First-principles data

When SnRuSe4 [Cmmm] is calculated with DFT-PBEsol (remark: doubtful: it includes the strain energy of another functional's geometry), the formation energy is 0.0 eV per atom.
When ZrTiO4 [#166] (at 1.5 GPa) is calculated with DFT-PBEsol, the lattice constant a is 3.507 Å, the lattice constant c is 16.76 Å, the density is 5.667 g/cm³, the mean distance to the nearest neighbour is 2.083 Å, the shortest distance from Zr to its first shell of neighbours is 2.162 Å and the longest distance from Zr to its first shell of neighbours is 2.181 Å. In the lab, ZrTiO4 (orthorhombic, Pbcn) at ambient pressure shows a density of 5.15 g/cm³ (theoretical density from unit cell).
We ran DFT-PBEsol on HfSiC2 [#186] (-1.5% uniaxial strain along [11-20]) and found that its energy relative to the unstrained cell is 2.197 meV/atom and its uniaxial stress, positive in tension is -3.604 GPa.
When Au4N3Cl3 [#5] is calculated with PET-MAD-S 1.6 (machine-learned potential) (remark: without LO-TO splitting), the highest zone-center phonon frequency is 646 cm⁻¹.
We ran DFT-PBEsol on Sn3S2Se [#164] (+1% uniaxial strain along [11-20]) and found that its energy relative to the unstrained cell is 0.450 meV/atom and its uniaxial stress, positive in tension is 0.605 GPa.
When HfPtS4 [P2/m] is calculated with PBE+D3(BJ), the bulk modulus is 41 GPa.
When SnO2 [#141] (on the lattice of TiO2) is calculated with GW (G₀W₀@PBEsol), the calculated band gap is 5.5 eV. Experimentally, unstrained SnO2 (phase not stated) has a band gap of 3.6 eV (macroscopic bulk).
We ran PBE+D3 on Li4PbSe2I2 [#123] and found that its elastic constant C13 is 17.19 GPa, its elastic constant C33 is 35.92 GPa, its elastic constant C44 is 8.62 GPa, its Poisson's ratio (Hill average) is 0.307, its longitudinal speed of sound in a polycrystal is 3.054 km/s and its transverse speed of sound in a polycrystal is 1.611 km/s.
We ran RPBE on Ge3Si3N8 [#166] (+1.5% biaxial strain in the (0001) plane, other dimensions held) and found that its hole mass (harmonic mean over directions) is 0.834 m_e.
We ran SevenNet-0 (machine-learned potential) on CsLiTa2O6 [#25] and found that its shear modulus (Hill average) is 22.81 GPa and its Young's modulus (Hill average) is 55.98 GPa.
We ran MACE-MPA-0 (machine-learned potential) on CdZn3O4 [#121] and found that its bulk modulus is 117 GPa.
When Ba2ZrSnO6 [#225] (+1.2% shear strain between [001] and [110]) is calculated with DFT-PBEsol (remark: doubtful), the hole mass (harmonic mean over directions) is 1.175 m_e.
We ran DFT (LDA) on Hg2Sb2Te5 [P-3m1] (P-3m1 order with 29% unlike pairs) and found that its density of states within about 0.4 eV of the Fermi level is 0.340 states/eV per atom.
When B2 AuZn is calculated with DFT-PBEsol, the density of states within about 0.2 eV of the Fermi level is 0.234 states/eV per atom, the shear modulus (Hill average) is 23.23 GPa, the Young's modulus (Hill average) is 66.21 GPa, the elastic constant C11 is 152.6 GPa, the elastic constant C12 is 144.2 GPa and the elastic constant C44 is 58.76 GPa. As measured, it has a C11 of 147.4 GPa (single crystal, experiment), a C12 of 126.3 GPa (single crystal, ultrasonic pulse echo) and a C44 of 66.6 GPa (single crystal, 0 K, resonant ultrasound spectroscopy).
We ran DFT (LDA) on rock-salt ZrN [#225] (+2% biaxial strain in the (001) plane) and found that its density of states within about 0.2 eV of the Fermi level is 0.329 states/eV per atom, its mean Fermi velocity is 10.17 10⁵ m/s, its energy relative to the unstrained cell is 18.48 meV/atom and its mean in-plane stress, positive in tension is 11.94 GPa.
When In4Al2P3Sb3 [#8] is calculated with DFT-PBEsol, the lattice constant a is 18.65 Å, the lattice constant b is 4.309 Å, the lattice constant c is 8.539 Å, the density is 4.831 g/cm³, the mean distance to the nearest neighbour is 2.563 Å and the β of the conventional cell is 103.2 °.
When Pt4GeSi [#12] is calculated with DFT-r2SCAN, the formation energy is -0.6 eV per atom.
We ran DFT-PBE on Hf5N5O2 [#12] (-0.8% biaxial strain in the (001) plane) and found that its lattice constant a is 10.32 Å, its lattice constant b is 3.044 Å, its lattice constant c is 9.166 Å, its density is 11.89 g/cm³, its mean distance to the nearest neighbour is 2.164 Å and its shortest distance from Hf to its first shell of neighbours is 2.117 Å.
We ran DFT-PBEsol on Sc4YN5 [#166] and found that its density of states within about 0.2 eV of the Fermi level is 0.031 states/eV per atom.
When Ba2SbTaO6 [#123] (at 8 GPa) is calculated with PW91, the calculated band gap is 0.0 eV.
When CaS3 [#25] (at 2 GPa) is calculated with optB86b-vdW (remark: doubtful: the k-mesh, or the interpolation on it, may be too coarse), the volume is 20 Å³ per atom.
When matlockite-type BaFI [P4/nmm] (+0.8% uniaxial strain along [100]) is calculated with PBEsol+D3(BJ) (remark: doubtful), the hole mass (harmonic mean over directions) is 0.866 m_e.
When LiFe2ZnAs2 [#51] (+2% biaxial strain in the (001) plane, other dimensions held) is calculated with PET-OMAD-S (machine-learned potential), the energy relative to the unstrained cell is 7.230 meV/atom and the mean in-plane stress, positive in tension is 3.951 GPa.
When Sc3GaN4 [C2/m] is calculated with PBE0, the calculated smallest direct gap is 3.092 eV.
We ran HSE06@PBE on CdGeSb2Se5 [#156] (-1% biaxial strain in the (0001) plane) (remark: doubtful: the step to a band edge, which was taken from another method's bands, may not hold here) and found that its calculated band gap is 0.6 eV.
When WTaGe2Si2 [P4mm] is calculated with PET-MAD-S 1.6 (machine-learned potential), the bulk modulus is 167 GPa.
We ran PW91 on Cd4Al6O12S [I-43m] (remark: doubtful: it includes the strain energy of another functional's geometry) and found that its formation energy is -2.4 eV per atom.
When a sheet of W2ReMoO8 is calculated with DFT (LDA), the density of states within about 0.2 eV of the Fermi level is 0.345 states/eV per atom.
We ran revPBE on SnSi3 [P-4m2] (+1.5% uniaxial strain along [110]) and found that its calculated band gap is 0.3 eV.
We ran PET-OMat-S (machine-learned potential) on Ta4VN5 [#187] and found that its bulk modulus is 331 GPa.
We ran HSE03 on cubic BaTiO3 [#221] (-3.6% uniaxial strain along [111]) and found that its calculated band gap is 2.7 eV. In the lab, unstrained BaTiO3 (Pm-3m) shows a band gap of 3.41 eV (thermal gap from high-temperature equilibrium conductivity (above 600 C), conductivity minimum vs PO2).
When Zr3Si5C8 [#81] is calculated with DFT-PBEsol (remark: doubtful: it includes the strain energy of another functional's geometry), the formation energy is 0.0 eV per atom.